DFT results

crystal, symmetry, case, functional, result, experimental value
Td-WTe2, -, -, PBE+D3(BJ), lattice constant a 3.488 Å; lattice constant b 6.268 Å; lattice constant c 13.58 Å; density 9.822 g/cm³; mean distance to the nearest neighbour 2.746 Å; mean spacing of the layers 6.790 Å, "a = 3.496, b = 6.282, c = 14.073 Å (orthorhombic Td, earlier experimental lattice parameter, on the paper's own axes), density 9.43 g/cm³"
ZnTe, R3m, biaxially strained by +2% in the (111) plane, GGA-PBE, lattice constant a 4.458 Å; lattice constant c 10.54 Å, -
MoSTe, -, two-dimensional crystal, r²SCAN, lattice constant a 3.367 Å; mean distance to the nearest neighbour 2.525 Å; height between the outermost atoms 3.351 Å; mean distance from Mo to its 6 nearest neighbours 2.571 Å, -
SnSSe, -, two-dimensional crystal, GGA-PBE, lattice constant a 3.789 Å; lattice constant b 6.545 Å; height between the outermost atoms 3.254 Å, -
AlB2-type YB2, P6/mmm, -, GGA-PBEsol, lattice constant a 3.272 Å; lattice constant c 3.818 Å; density 5.185 g/cm³; mean distance to the nearest neighbour 2.155 Å; shortest distance between two atoms 1.889 Å, "a = 3.29, c = 3.835 Å (diffraction), density 5.05 g/cm³ (AlB2 type, calculated from lattice parameters)"
Li2HfMoO6, R3, -, GGA-PBEsol, lattice constant a 5.149 Å; lattice constant c 13.77 Å, -
Ba2TiSnO6, Fm-3m, "In_Sn center, 1/4 substitution", r²SCAN, lattice constant a 8.164 Å; mean distance from the doped site to its 6 nearest neighbours 2.158 Å; change in volume per atom 1.179 %, -
YAl4N5, C2/m, -, r²SCAN, lattice constant a 9.789 Å; lattice constant b 2.961 Å; lattice constant c 7.604 Å, -
Li4AgCuBi2, R3m, -, GGA-PBE, lattice constant a 4.735 Å; lattice constant c 23.19 Å, -
RuO2, Pa-3, -, GGA-PBEsol, lattice constant a 4.812 Å; density 7.933 g/cm³; mean distance to the nearest neighbour 1.970 Å; shortest distance between two atoms 1.970 Å, a = 4.859 Å (time-of-flight neutron powder diffraction); RuO2 (P42/mnm): density 7.05 g/cm³
vacancy-ordered double perovskite Rb2WCl6, Fm-3m, -, r²SCAN, lattice constant a 9.971 Å, "a = 9.957 Å (293 K, diffraction)"
InGa3As2Sb2, P3m1, "Sn_As center (next to 4 Ga), 12.5% Sn doping, +1.6% biaxial strain in the (0001) plane", GGA-PBE, lattice constant a 4.360 Å; lattice constant c 14.27 Å; mean distance from the doped site to its 4 nearest neighbours 2.666 Å; change in volume per atom 0.817 %, -